Calculated properties

crystal & symmetry & case & experiment & functional & volume per atom [A^3/atom] \\
\hline
rock-salt GaN & Fm-3m & -2% biaxial strain in the (111) plane & unstrained GaN (P63mc): volume = 11.52 Å³/atom (diffraction) & TM & 9 \\
Cs$_{2}$NaAlBr$_{3}$F$_{3}$ & Fmm2 & - & - & r2SCAN+D3(BJ) & 27 \\